We ran DFT (PBEsol) on a neutral Hf-on-Ba antisite (6-fold site) in Ba2HfS4 (P21/m) (28-atom cell) (remark: doubtful: the moment doesn't fit the electron count, so bands are partly filled on this k-mesh) and found that its calculated width of the largest electronic gap close to E$_{F}$ is 1.914 eV and its calculated HOMO-LUMO gap is 0.000 eV. When ordered Ga$_{0.75}$Al$_{0.25}$As (R3m) is calculated with SOGGA11, the calculated width of the largest electronic gap close to E$_{F}$ is 0.856 eV and the calculated HOMO-LUMO gap is 0.856 eV. When Ga0.75Al0.25As (alloy, F-43m) is measured, the band gap is 1.81 eV (film, 300 K, direct, reflectivity). We ran HSE06+D3 on a Se dopant on a Te site (next to 1 Pt and 2 Sn) in SnPtS$_{2}$Te$_{2}$ (Pm) (25% Se) and found that its calculated width of the largest electronic gap close to E$_{F}$ is 0.915 eV and its calculated HOMO-LUMO gap is 0.915 eV. When Ba substituting for Cs in Cs2CoS2F (P-3m1) (1 in 8) is calculated with MS0 (remark: doubtful: the run may have ended in a false, metastable or unconverged electronic or spin state), the calculated width of the largest electronic gap close to E$_{F}$ is 0.590 eV and the calculated HOMO-LUMO gap is 0.000 eV. When Ge substituting for Al in AlTiNbO6 (Cc) (1 in 4) is calculated with HSE06 hybrid DFT, the calculated width of the largest electronic gap close to E$_{F}$ is 3.252 eV, the calculated HOMO-LUMO gap is 1.655 eV, the total spin magnetic moment of the cell is 1 μB and the largest local spin magnetic moment μ$_{spin}$ is 0.705 μB. We ran WC on a neutral native Co interstitial in Rb$_{2}$CoI$_{4}$ (P2$_{1}$/m) (28-atom cell) and found that its calculated width of the largest electronic gap close to E$_{F}$ is 0.219 eV and its calculated HOMO-LUMO gap is 0.000 eV. We ran AM05 on a Bi dopant on a Se site in Cs$_{2}$SeF$_{2}$Cl$_{4}$ (I4/mmm) (1 in 4) and found that its calculated width of the largest electronic gap close to E$_{F}$ is 2.038 eV and its calculated HOMO-LUMO gap is 0.104 eV. We ran HSE06 hybrid DFT on a neutral Rb-on-K antisite in RbK2H2F (I4/mmm) (30-atom cell) and found that its calculated width of the largest electronic gap close to E$_{F}$ is 4.842 eV and its calculated HOMO-LUMO gap is 4.842 eV. When a neutral native Po interstitial in zinc blende beryllium polonide (32-atom cell) is calculated with SCAN+rVV10 (remark: doubtful: the moment doesn't fit the electron count, so bands are partly filled on this k-mesh), the calculated width of the largest electronic gap close to E$_{F}$ is 0.483 eV and the calculated HOMO-LUMO gap is 0.000 eV. We ran HSE06 hybrid DFT on a neutral vacancy on the Cd sublattice (site 2 of 3) in Pb$_{3}$Cd$_{3}$S$_{5}$Se (P1) (24-atom cell) and found that its calculated width of the largest electronic gap close to E$_{F}$ is 1.223 eV and its calculated HOMO-LUMO gap is 0.219 eV. When neutral S on the Se site (site 2 of 4) in Mg$_{3}$Cd$_{3}$S$_{2}$Se$_{4}$ (Cm) (36-atom cell) is calculated with r²SCAN+rVV10, the calculated width of the largest electronic gap close to E$_{F}$ is 2.202 eV and the calculated HOMO-LUMO gap is 2.202 eV. When neutral Si on the Sn site in SnGeSi$_{12}$ (R3m) (56-atom cell) is calculated with r²SCAN0, the calculated width of the largest electronic gap close to E$_{F}$ is 1.416 eV and the calculated HOMO-LUMO gap is 1.416 eV. When β-tellurium(VI) oxide is calculated with HSE06 hybrid DFT, the calculated width of the largest electronic gap close to E$_{F}$ is 2.932 eV and the calculated HOMO-LUMO gap is 2.932 eV. As measured, TeO3 (R-3c) has a band gap of 3.25 eV (VF3-type rhombohedral (phase I, beta-TeO3), powder). When a neutral vacancy on the S sublattice (site 2 of 2) in ordered CdS$_{0.6}$Se$_{0.4}$ (Imm2) (30-atom cell) is calculated with RS-DDH, the calculated width of the largest electronic gap close to E$_{F}$ is 2.246 eV and the calculated HOMO-LUMO gap is 2.246 eV. We ran PBE0 on Mo substituting for Ag in AgC2N3 (Pnma) (1 in 8) and found that its calculated width of the largest electronic gap close to E$_{F}$ is 2.541 eV, its calculated HOMO-LUMO gap is 2.541 eV and its total spin magnetic moment of the cell is 5 μB. When W$_{4}$MoS$_{7}$Se$_{3}$ (Cm) is calculated with HISS, the calculated width of the largest electronic gap close to E$_{F}$ is 1.677 eV and the calculated HOMO-LUMO gap is 1.677 eV.